C18H16 (C2/c): theory against experiment

### Volume
| source | value | notes |
|---|---|---|
| r2SCAN+rVV10 | 8.49 Å³/atom | calculated |
| expt. | 9.17 Å³/atom | 296 K, diffraction |